Simulation summary

UCu2Ba2Se5 (space group No. 12) by r²SCAN+rVV10 => ΔE_f -1.56 eV/atom
SnS2 (space group No. 166) by r²SCAN+rVV10 => ΔE_f -0.52 eV/atom [lab value: SnS2 (P-3m1): formation enthalpy = -153 kJ/mol]
Dy2BaO4 (space group No. 62) by r2SCAN meta-GGA => ΔE_f -3.61 eV/atom
NaP (space group No. 19) by r2SCAN meta-GGA => ΔE_f -0.51 eV/atom